Calculated properties

According to PBEsol, the (100) surface of Ti3MoIr2 (Cmmm) (6.5 Å film) has a calculated Eg of 0.00 eV.
According to HSE06, tetragonal intermetallic Mn₃CoFe₆Ni₆ (I4mm) has a calculated Eg of 0.00 eV.
At the HSE06 level, the (11-20) surface of CsSrBiBr6 (P312) (15.3 Å film) shows a calculated Eg of 3.91 eV.
At the r2SCAN level, the (101) surface of tetragonal TlS (I4/mcm) (10.2 Å film) shows a calculated Eg of 1.50 eV. Experiment gives bulk TlS (I4/mcm) a band gap of 0.9 eV.
According to HSE06, hexagonal Ca₂Cu₂PAs (P-6m2) has a calculated Eg of 0.44 eV.
At the HISS level, the monoclinic lanthanum gallium germanide La₃Ga₂Ge₄(110) surface (C2/m) (film 12.0 angstroms in thickness) shows a calculated Eg of 0.00 eV.
At the PBEsol+DMFT level, the tetragonal terbium nickel antimonide TbNiSb₂(100) surface (P4/nmm) (film 6.4 angstroms in thickness) (remark: 4f levels left out) shows a calculated Eg of 0.00 eV.
At the r2SCAN level, triclinic FeSi₄P₄ (P1) shows a calculated Eg of 1.29 eV. In experiments on it, the band gap is 1.18 eV (powder, diffuse reflectance).
According to r2SCAN+D3(BJ), a 2D sheet of monoclinic ScSbS₃ (P2₁/m) (2-layer-thick film) has a calculated Eg of 0.96 eV.
According to HSE12s, monoclinic intermetallic Mg₅Ga₂ (C2/c) has a calculated Eg of 0.00 eV.
At the HSE06 level, the (10-10) surface of Sc2SbS (R-3m) (9.9 Å film) shows a calculated Eg of 0.00 eV.
According to HSE12s, the hexagonal lanthanum zinc silicide LaZnSi(11-20) surface (P6₃/mmc) (film 8.3 angstroms in thickness) has a calculated Eg of 0.00 eV.